DFT results

We ran PBE+D3(BJ) on In₂SeS (space group P6̄m2) and found that its harmonic mean of the directional hole effective masses is 0.181 m0, its VRH shear modulus G is 15.49 GPa, its Young's modulus E in the Hill approximation is 39.57 GPa, its single-crystal elastic constant C11 is 69.20 GPa and its single-crystal elastic constant C12 is 23.35 GPa. We ran LDA on beta-SnS (-2.4% uniaxial strain along [001]) and found that its mean atomic volume is 22.5 Å³ per atom. In experiments on unstrained SnS (Pnma), the volume is 24.19 Å³/atom (diffraction). When WC3O8 (space group C2) is calculated with GGA-PBEsol, the minimum first-shell distance around W is 1.957 Å and the longest W bond length in the first coordination shell is 1.970 Å. When Bi2RuAlO6 (space group I4/m) is calculated with GGA-PBE, the magnetic moment per atom is 0.11 μB/atom. We ran PET-MAD-S 1.6 (machine-learned potential) on Ge₅Si₃ (space group P3m1) (+2.4% uniaxial strain along [1-100]) (remark: without LO-TO splitting) and found that its top zone-centre optical mode is 475 cm-1. We ran LDA on RbLaO2 (space group R-3m) and found that its me* is 0.65 m0. We ran HSE06@PBE on 6H-ZnS (space group P6₃mc) and found that its theoretical energy gap is 3.20 eV. Measurements on ZnS (P63mc) find a band gap of 3.84 eV (6H). We ran SCAN on Mg₆CdZnSe₈ (space group Cmmm) (-0.5% biaxial strain in the (100) plane) and found that its theoretical lowest direct bandgap is 0.802 eV. We ran GGA-PBEsol on In4O4SeS (space group P-6m2) (+1% biaxial strain in the (0001) plane) and found that its E(ε) − E(0) is 1.576 meV per atom and its mean in-plane stress (negative in compression) is 1.861 GPa. When BN (space group Fmm2) (+2.4% biaxial strain in the (010) plane) is calculated with LDA (VWN), the theoretical lowest direct bandgap is 4.191 eV. Experimentally, BN (hexagonal (layered), P63/mmc) has a smallest direct gap of 6.42 eV (film, 300 K, photocurrent excitation spectroscopy). When GeSi₇C₈ (space group P3m1) is calculated with GFN1-xTB (tight binding), the speed of sound (shear waves, polycrystal) is 6.287 km/s and the Debye temperature from elastic wave velocities is 920.9 K. When Sn2STe (space group Cm) (-3% uniaxial strain along [100], other dimensions held) is calculated with GGA-PBE, the E(ε) − E(0) is 4.867 meV per atom and the uniaxial tensile stress (negative in compression) is -1.189 GPa.